formula	space group	case	theory	remark	result	experimental value
BaPd2Zn2	Fmmm	-	SevenNet-0 (machine-learned potential)	doubtful: it relaxed to a cell whose proportions differ from the given one's by over 8%	average volume per atom 22.1 Å³ per atom	-
Rb3CrH6	Fm-3m	-	HSE06	-	maximum local spin moment 2.415 μB	-
ordered In0.4Ga0.6As0.2Sb0.8 (010) surface	Imm2	film thickness 8.8 Å	r²SCAN	-	γ_surf 0.52 J/m2	-
fluorite-type NiSi2	-	cadmium-for-silicon substitution (Cd_Si), sublattice concentration 1/32	optB88-vdW	doubtful: it includes the strain energy of another functional's geometry	substitution energy E_sub 0.31 eV	-
Ca3Ir2Ge4 (010) surface	C2/m	film thickness 6.4 Å	r²SCAN+SOC	doubtful: it includes the strain energy of another functional's geometry	γ_surf 1.09 J/m2	-
Cs2RbGaF6	Fm-3m	neutral rubidium-on-cesium antisite (Rb_Cs), 40-atom supercell, referenced to the pure elements	PBEsol	-	E_form 0.20 eV	-
AuCoO2	P63/mmc	manganese-for-cobalt substitution (Mn_Co), sublattice concentration 1/8	RS-DDH	-	calculated maximum bandgap in the neighbourhood of the Fermi energy 0.334 eV; calculated occupied-unoccupied gap 0.000 eV; total spin moment per cell 4 μB; maximum local spin moment 3.741 μB	-
LaY2Fe4Ni5	C2	-	BEEF-vdW	doubtful: it includes the strain energy of another functional's geometry	alloy formation enthalpy from the R-3m parent compounds LaY2Ni9 and LaY2Fe9 19.48 meV per atom	-
orthorhombic AgInS2 (100) surface	-	film thickness 3.5 Å	HSE06	-	calculated Eg (direct) 3.129 eV	bulk AgInS2 (Pna21): band gap = 1.98 eV (300 K, polarized electroreflectance)
Co2ZrSi2	I4/mmm	molybdenum-for-cobalt substitution (Mo_Co), sublattice concentration 1/10	r²SCAN	-	electronic density of states near the Fermi level (within about 0.4 eV) 0.596 states/eV per atom	-
Ta2NiS4	P-3m1	isolated sheet, 2 monolayers	r²SCAN+rVV10	doubtful	work function 5.81 eV	-
YPt3P	Pm	arsenic-for-phosphorus substitution (As_P), sublattice concentration 1/6	r²SCAN	-	substitution energy E_sub 0.97 eV	-